crystal	symmetry	case	theory	average volume per atom [Å³/atom]	experimental value
AgCdScI6	P312, no. 149	-	r2SCAN+rVV10	35	-
NaPaO3	R3c, no. 161	-	r2SCAN+rVV10	15	-
Sc2Co3Si	R-3m, no. 166	-	GGA-PBE	14	Sc2Co3Si (P63/mmc): volume 13.96 Å³/atom (diffraction)
AgVO3	R-3, no. 148	-	r2SCAN meta-GGA	12	AgVO3 (C2/c): volume 14.08 Å³/atom (diffraction)
CaZrO3	R3c, no. 161	-	r2SCAN meta-GGA	13	CaZrO3 (Pm-3m): volume 12.99 Å³/atom (diffraction)
BaAl2Ge2O8	R-3, no. 148	-	r2SCAN meta-GGA	13	BaAl2Ge2O8 (C2/c): volume 15.11 Å³/atom (diffraction)
YCu3Ga2	Cmmm, no. 65	-	r2SCAN meta-GGA	15	-
Ag9Cu8Ga21O36	P-3m1, no. 164	-	GGA-PBEsol	12	-
Li3H	R-3m	-	r2SCAN meta-GGA	14	-
TaSb	P6_3/mmc, no. 194	-	r2SCAN+rVV10	21	-
BaPtAs	P6_3/mmc, no. 194	-	r2SCAN+rVV10	26	-
NaZnCo2O4	Imma	-	r2SCAN meta-GGA	9	-
Rb3Au3Sb2	R-3m, no. 166	-	r2SCAN+rVV10	32	volume 32.49 Å³/atom (diffraction)
RbGeCl3	R3m, no. 160	-	r2SCAN meta-GGA	32	RbGeCl3 (P21/m): volume 30.86 Å³/atom (diffraction)
MgNb2O4	Cm, no. 8	-	r2SCAN meta-GGA	11	-
CaTa2H6	I4/mmm, no. 139	-	r2SCAN meta-GGA	9	-
ThTcAl	Imma	-	r2SCAN+rVV10	20	-
K3Li2Au	P4/nmm, no. 129	no spin	r2SCAN meta-GGA	46	-
ZrCuGe2	P4/nmm, no. 129	-	r2SCAN meta-GGA	16	-
ThSbTe	P4/nmm, no. 129	-	r2SCAN+D4	30	-
Zr2TiN3	I4/mmm	-	GGA-PBE	11	-
PbMnTeI2	P3m1, no. 156	-	r2SCAN+rVV10	34	-
ThTcPO	P4/nmm, no. 129	-	r2SCAN meta-GGA	16	-
Cs2NbSbO6	P2_1/m, no. 11	-	r2SCAN meta-GGA	20	-
Tl4BaV2O8	R-3m, no. 166	-	r2SCAN+rVV10	18	-
Li2GeF6	P-31m, no. 162	-	r2SCAN+D4	10	Li2GeF6 (P321): volume 10.48 Å³/atom (diffraction)
BaMgTi2O6	R3, no. 146	-	r2SCAN meta-GGA	12	-
Ca2Rh3Bi	R-3m	-	r2SCAN meta-GGA	20	-
BaTb2ZnO5	Pnma, no. 62	-	r2SCAN meta-GGA	14	volume 14.15 Å³/atom (diffraction)
KAgZnAs4	I-4m2, no. 119	-	r2SCAN+rVV10	25	-
Pt2Si	Fm-3m, no. 225	-	r2SCAN+rVV10	15	Pt2Si (I4/mmm): volume 15.49 Å³/atom (diffraction)
Bi4SnTe4	P-3m1	-	optB86b-vdW	34	-